Within PBEsol, PtMn3B2 [Fmm2] is found to have an average volume per atom of 9.6 A^3/atom.
Within PBEsol, SnCSi [Imm2] (+1.2% biaxial strain in the (001) plane) is found to have an average volume per atom of 17.2 A^3/atom.
Within r2SCAN, AgSc2AsSe2 [I-4m2] (+1% uniaxial strain along [100]) is found to have an average volume per atom of 27.8 A^3/atom.
Within PET-OMat-S (machine-learned potential), zinc-blende beryllium oxide is found to have an average volume per atom of 7.1 A^3/atom. In the lab, BeO (P63mc) shows a volume of 6.90 Å³/atom (diffraction).
Within r2SCAN+rVV10, Ge3TeSe8 [R-3m] is found to have an average volume per atom of 24.1 A^3/atom.
Within AM05, PbSnSeS [Pmm2] (+2% biaxial strain in the (100) plane) is found to have an average volume per atom of 27.2 A^3/atom.
barium zincate (BaZnO2) [Cmcm] (+1% biaxial strain in the (010) plane) was studied in HSE06, where its average volume per atom equals 15.7 A^3/atom. Experimentally, unstrained BaZnO2 (P3121) has a volume of 17.00 Å³/atom (diffraction).
RhAuCu4 [F-43m] was studied in PBEsol, where its average volume per atom equals 12.6 A^3/atom.
zinc-blende strontium oxide [F-43m] was studied in r2SCAN, where its average volume per atom equals 21.8 A^3/atom. Experiment gives SrO (Fm-3m) a volume of 17.19 Å³/atom (298 K, diffraction).
LaPd2In [R-3m] was studied in MS2, where its average volume per atom equals 21.8 A^3/atom. As measured, LaPd2In (P63/mmc) has a volume of 21.84 Å³/atom (293 K, diffraction).
Within r2SCAN+D3(BJ), CdSnO3 [P21/m] (-1.5% uniaxial strain along [010]) is found to have an average volume per atom of 14.7 A^3/atom.
YNbN2 [P63/mmc] was studied in r2SCAN, where its average volume per atom equals 12.2 A^3/atom.
GaAlInBP4 [Pm] was studied in PBEsol, where its average volume per atom equals 18.8 A^3/atom.
Within HSE06, MgHgZn2Te3Se [Cm] is found to have an average volume per atom of 30.0 A^3/atom.
Within LDA, HgPbF6 [R-3] (remark: doubtful: it relaxed to a cell whose proportions differ from the given one's by over 8%) is found to have an average volume per atom of 14.4 A^3/atom.
Within PET-MAD-S 1.6 (machine-learned potential), MgCd2O3 [P-3m1] is found to have an average volume per atom of 11.8 A^3/atom.